DFT results

With DFT (r2SCAN), we obtain for hexagonal BaO [P6_3/mmc, hexagonal] an atomic volume of 21 A^3/atom.
Calculations on monoclinic Sn4Y3La2 [P2_1/c, monoclinic] with DFT (r2SCAN) yield an atomic volume of 30 A^3/atom.
Calculations on TaAgAl [P21/m] with DFT (r2SCAN) yield an atomic volume of 17 A^3/atom.
Calculations on monoclinic Pt6Ca2Si [C2/m, monoclinic] with DFT (r2SCAN) yield an atomic volume of 18 A^3/atom.
Calculations on monoclinic RuErCa2O6 [P2_1/c, monoclinic] with DFT (r2SCAN) yield an atomic volume of 13 A^3/atom.
Calculations on tetragonal V2BiLuO8 [I-4m2, tetragonal] with DFT (r2SCAN) yield an atomic volume of 14 A^3/atom.
With r2SCAN+rVV10, we obtain for C15H11Cl2NO4 [P-1] an atomic volume of 11 A^3/atom.
With r2SCAN+rVV10, we obtain for rhombohedral PbAs2Se4 [R-3m, rhombohedral] an atomic volume of 25 A^3/atom.
With DFT (r2SCAN), we obtain for tetragonal Au6NiMg [P4/mmm, tetragonal] an atomic volume of 17 A^3/atom.
Calculations on orthorhombic Al12CoFe [Amm2, orthorhombic] with DFT (r2SCAN) yield an atomic volume of 15 A^3/atom.
With r2SCAN+U, we obtain for orthorhombic MgNiFeO9P2 [Pnma, orthorhombic] an atomic volume of 11 A^3/atom.
Calculations on tetragonal Mg2NaCs2H7 [I4/mmm, tetragonal] with r2SCAN+rVV10 yield an atomic volume of 16 A^3/atom.
With DFT (r2SCAN), we obtain for WRu5Si4 [P4/mmm] an atomic volume of 13 A^3/atom.
When Cr5Sr9O18 (Cmc21) is measured, the volume is 13.70 Å³/atom (diffraction). Calculations on orthorhombic Cr5Sr9O18 [Cmc2_1, orthorhombic] with r2SCAN+U yield an atomic volume of 14 A^3/atom.
As measured, ZrCo (Pm-3m) has a volume of 16.29 Å³/atom (diffraction). With DFT (r2SCAN), we obtain for ZrCo [Cmcm] an atomic volume of 16 A^3/atom.
With DFT (r2SCAN), we obtain for tetragonal IrNiSrSi2 [I-4m2, tetragonal] an atomic volume of 17 A^3/atom.